First-principles data

PBEsol gives Hg3CdSe2Te2 in Pmm2 an E_form of -0.24 eV/atom.

HSE06 predicts that Zr2CoSi2 in C2/m has a theoretical bandgap of 0.00 eV.

r2SCAN gives Hg5SSe3Te in Imm2 a ρ_calc of 7.759 g/cm3, an avg. NN distance r_NN of 2.670 Å, a unit-cell edge length a of 4.408 Å, a length of lattice vector b of 4.408 Å, a cell length c of 30.83 Å and a ⟨d_NN⟩ (Hg site, 4-fold coordination) of 2.691 Å.

LDA predicts that TiAgAl2 in P-6m2 has a K_0 of 124 GPa.

HSE06 gives Mg2ZnCdPt2O8 in Imm2 (-1% uniaxial strain along [010]) a theoretical bandgap of 2.69 eV.

rVV10 gives ZrSnSSe3 in P3m1 (at 1.5 GPa) a theoretical minimum vertical band gap of 0.821 eV.

r2SCAN-L gives gamma-WO3 (remark: doubtful: the cells may differ in a second way, such as a distortion that only some of them made, so their differences needn't come from the stated change) a theoretical minimum vertical band gap of 1.892 eV. Measurements on WO3 (P21/c) find a smallest direct gap of 3.5 eV (direct optical gap, photoelectrochemical).

M06-SX gives rock-salt InP in Fm-3m (under uniaxial strain of -2.25% in the [111] direction) a theoretical bandgap of 0.00 eV. Experiment gives unstrained InP (sphalerite, F-43m) a band gap of 1.3 eV.

OFR2 gives Ti6PdPt in Pm-3 a mean atomic volume of 15.7 Å³ per atom.

r2SCAN gives ZnHg3S4 in P-43m a mean atomic volume of 24.3 Å³ per atom.

r2SCAN gives SrCa2CuN in P4/mmm an E_form of -0.40 eV/atom.

r2SCAN+rVV10 predicts that WTe2 in P-6m2 has a ρ_calc of 9.154 g/cm3, an avg. NN distance r_NN of 2.722 Å, a unit-cell edge length a of 3.538 Å, a cell length c of 22.05 Å and a ⟨d_NN⟩ (W site, 6-fold coordination) of 2.722 Å. Experimentally, WTe2 (Pmn21) has a density of 9.43 g/cm³.

DSH gives Bi2Te2O7 in C2/m (under uniaxial strain of +2% in the [100] direction) a theoretical bandgap of 4.52 eV.

PBEsol predicts that MgCd2ZnS2O2 in Pm has a mean atomic volume of 17.7 Å³ per atom.

r2SCAN gives Cu2InAlO4 in C2/m (remark: without LO-TO splitting) an ω_max(Γ) of 722 cm-1.

PBEsol gives MoAlB4 in P6/mmm (under uniaxial strain of -0.8% in the [1-100] direction) a mean atomic volume of 8.5 Å³ per atom.

PET-OMat-S (machine-learned potential) predicts that Pb4Cd2S3Se3 in C2/m (under uniaxial strain of +0.75% in the [010] direction) (remark: without LO-TO splitting) has an ω_max(Γ) of 198 cm-1.

r2SCAN+D3(BJ)-ATM gives BiSeCl in P63mc a mean atomic volume of 30.0 Å³ per atom.

MACE-MPA-0+D3(BJ) (machine-learned potential) predicts that BaZnO2 in P3121 (-1.2% uniaxial strain along [0001]) has a mean atomic volume of 17.2 Å³ per atom. Measurements on unstrained BaZnO2 (P3121) find a volume of 17.00 Å³/atom (diffraction).

PBEsol+DMFT predicts that ZrTiNi in P4/nmm (using the ZrTiPd cell parameters) has a largest persistent d-electron local moment in the paramagnet of 0.169 Bohr magnetons, a highest instantaneous on-site magnetic moment of the d electrons of 1.666 Bohr magnetons and a quasiparticle mass enhancement of 1.237.

PBEsol+U predicts that LaWO4 in Cmmm has a mean atomic volume of 14.3 Å³ per atom.

PBEsol gives Y3TiRu4 in P4/mmm an E_form of -0.31 eV/atom.

PET-OMAD-S (machine-learned potential) predicts that wurtzite GaAs ((11-20)-plane biaxial strain: -0.5%) has an isotropic average of the lattice thermal conductivity tensor at 300 K of 27.85 W/(m K), a 300 K lattice thermal conductivity (LTC) transverse to the c axis of 28.14 W/(m K), a lattice thermal conductivity parallel to c (300 K) of 27.27 W/(m K) and an orientation-averaged phonon thermal conductivity at 300 K for isotopically pure material of 28.27 W/(m K). As measured, unstrained GaAs (F-43m) has a thermal conductivity of 46 W/(m K) (typical value) and a thermal conductivity of 46 W/(m K) (high resistivity).

HSE06 gives Cs2AcLaSe3S in Pm a mean interatomic distance between sulfur and its 3 nearest neighbouring atoms of 2.969 Å and a mean interatomic distance between selenium and its 3 nearest neighbouring atoms of 3.090 Å.

PBEsol gives CdB2PbO6 in R-3 a conduction-band effective mass of 0.48 m_e.

HISS+SOC predicts that Zr3ScAg4 in I4mm has a theoretical bandgap of 0.00 eV.

r2SCAN predicts that CoB in Pnma ((010)-plane biaxial strain: -1.5%) has a DOS within ~0.2 eV of E_F of 0.161 states/eV per atom, a strain energy of 5.745 meV atom⁻¹ and a direction-averaged in-plane stress σ_ip (positive for tension) of -8.430 GPa.

HSE06 predicts that MgPdCuGa in F-43m has an E_form of -0.54 eV/atom.

optB86b-vdW predicts that Li2BaAsP in I4mm (remark: doubtful: the gap is so narrow that the bands may be inverted) has a harmonic average of the effective mass of holes over crystal directions of 0.430 m_e.

HSE06 gives Ti2C in P-3m1 a DOS within ~0.4 eV of E_F of 0.503 states/eV per atom and a highest phonon frequency at q = 0 for the cell used in the calculation of 681.4 cm-1.

optB86b-vdW predicts that Sr2Au3Ga in Pmm2 (remark: doubtful: it includes the strain energy of another functional's geometry) has an E_form of -0.71 eV/atom.

HSE12 gives CaLaPdCu in F-43m a theoretical bandgap of 0.00 eV.